formula  symmetry  system  method  remark  result  expt.
ZrPt3Si2  P6/mmm  -  BEEF-vdW  -  density of states within about 0.2 eV of the Fermi energy 0.856 states/eV per atom  -
MoAg2  R-3m  -  DFT-PBEsol  -  formation energy per atom 0.37 eV per atom  -
Pd5Al  C2/m  in the unit cell of Pd5Sn  LAK  -  density of states within about 0.2 eV of the Fermi energy 0.738 states/eV per atom  -
Ti2Se3  R-3c  -  HISS  -  min. optical phonon freq. at Γ (imag. as negative) 96.13 cm^-1  -
Na2HgGeSe4  I-42m  -  PET-OMAD-S (machine-learned potential)  -  K_0 28 GPa  -
cubic aluminum monophosphide  -  -  GFN1-xTB (tight binding)  -  mean atomic volume 21.5 Å³/atom  -
ordered BeZnS1.75Se0.25  P3m1  -  r2SCAN+SOC  -  formation energy per atom -1.03 eV per atom  -
cubic K2LiAlH6  -  under biaxial strain of +1.6% in the (001) plane  DFT (r2SCAN)  -  strain-induced change in total energy 1.010 meV per atom; average in-plane stress (σ_xx + σ_yy)/2 (tensile > 0) 0.838 GPa  -
Sr2In2O5  I-42m  -  MACE-MPA-0 (machine-learned potential)  -  c44 39.17 GPa; Hill-averaged Poisson ratio 0.352; longitudinal wave speed c_L in a polycrystal 5.054 km/s; v_t (polycrystal) 2.414 km/s; Debye temperature from elastic constants 315.9 K  -
ZrSiGe2O8  Immm  at 5 GPa  rigid-ion Morse (force field)  -  mean atomic volume 9.9 Å³/atom  -
hafnium monosulfide  I41md  biaxially strained by -3% in the (001) plane, cell otherwise fixed  MACE-MPA-0+D3(BJ) (machine-learned potential)  -  strain-induced change in total energy 47.70 meV per atom; average in-plane stress (σ_xx + σ_yy)/2 (tensile > 0) -16.61 GPa  -
ScAlCO  P63mc  uniaxial [1-100] strain of +0.8%  GLLB-SC  -  calculated electronic band gap 2.50 eV  -
W2IrNi  P4/mmm  -  PET-OMAD-S (machine-learned potential)  -  mean atomic volume 13.9 Å³/atom  -
Ca3MgAg2  P4/mmm  -  MS0  -  density of states within about 0.2 eV of the Fermi energy 0.773 states/eV per atom  -
SnGeSi  P-3m1  under biaxial strain of +1.5% in the (0001) plane  DFT (r2SCAN)  -  ε_⊥ (normal to the (0001) plane) -0.572 %  -
LaZn2Al2  I4/mmm  -  DFT (r2SCAN)  -  mean atomic volume 19.8 Å³/atom  volume = 20.29 Å³/atom (diffraction)
zircon-type yttrium vanadate  -  under biaxial strain of -3% in the (001) plane  hybrid DFT (HSE06)  -  calculated electronic band gap 4.47 eV  unstrained YVO4 (I41/amd): optical gap = 4.0 eV (absorption edge, approximate)
In  I4/mmm  -  DFT (r2SCAN)  -  phonon-induced electrical resistivity parallel to the basal plane at 300 K 10.27 μΩ cm; phonon-induced electrical resistivity in the c direction at 300 K 11.09 μΩ cm; electron-phonon coupling strength λ 1.194; electronic MFP λ_e (T = 300 K) 7.282 nm  resistivity = 8.33 μΩ cm (in the basal plane, 298 K), resistivity = 8 μΩ cm (tetragonal, single crystal, along c, 298 K), electron–phonon coupling constant = 0.81
Ba2LaPdO6  Fm-3m  -  hybrid DFT (HSE06)  doubtful: it includes the strain energy of another functional's geometry  formation energy per atom -2.01 eV per atom  -
Hg2Mg4SeTe5  P3m1  -  MACE-MPA-0 (machine-learned potential)  -  K_0 34 GPa  -
Cs2SbOCl5  I4mm  -  DFT (LDA)  doubtful  directionally averaged hole effective mass (harmonic mean) 7.234 m_0  -
ordered AlAs0.25Sb0.75  P-4m2  uniaxial [100] strain of +1%  DFT (LDA)  -  calculated minimum direct band gap 0.861 eV  -
Ca3SeC3  Cmmm  -  DFT (r2SCAN)  -  length of lattice vector a 5.548 Å; length of lattice vector b 10.84 Å; lattice parameter c 4.898 Å; crystallographic density D_x 2.652 g cm⁻³; mean nearest-neighbor separation 1.998 Å; mean nearest-neighbour (NN) separation for carbon 1.325 Å  -
Ca2AuSb  P4/mmm  -  hybrid DFT (HSE06)  doubtful: it includes the strain energy of another functional's geometry  formation energy per atom -0.86 eV per atom  -
Sr2Mn2OSe2F2  I4/mmm  at 12 GPa  PET-OMat-S (machine-learned potential)  without LO-TO splitting  highest optical phonon frequency at Γ 522 cm^-1  -
Sc3ZnAl2  P4/mmm  -  DFT (r2SCAN)  -  density of states within about 0.4 eV of the Fermi energy 0.521 states/eV per atom  -
spinel MgV2O4  -  under biaxial strain of +3% in the (001) plane  hybrid DFT (HSE06)  not the ground state  net magnetic moment μ 0.57 Bohr magnetons per atom  -
VCoSi  P-62m  -  DFT (r2SCAN)  -  density of states within about 0.2 eV of the Fermi energy 0.776 states/eV per atom; spin polarization around the Fermi energy 22.69 %; maximum site-projected spin moment 0.842 μB  -
AlSCl  P3m1  -  HSE06+D3  -  length of lattice vector a 3.624 Å; lattice parameter c 6.315 Å; crystallographic density D_x 2.184 g cm⁻³; mean nearest-neighbor separation 2.150 Å; average bond length from S to its 3 closest atoms 2.300 Å  AlSCl (orthorhombic): density = 1.87 g/cm³
ordered In0.4Ga0.4Al0.2Sb  R3m  -  r2SCAN+SOC  -  calculated electronic band gap 0.00 eV  -
ordered MgSe0.5Te0.5  P4/mmm  -  DFT-PBEsol  -  K_0 57 GPa  -
Rh5Pb3  Cmmm  -  hybrid DFT (HSE06)  -  formation energy per atom -0.17 eV per atom  -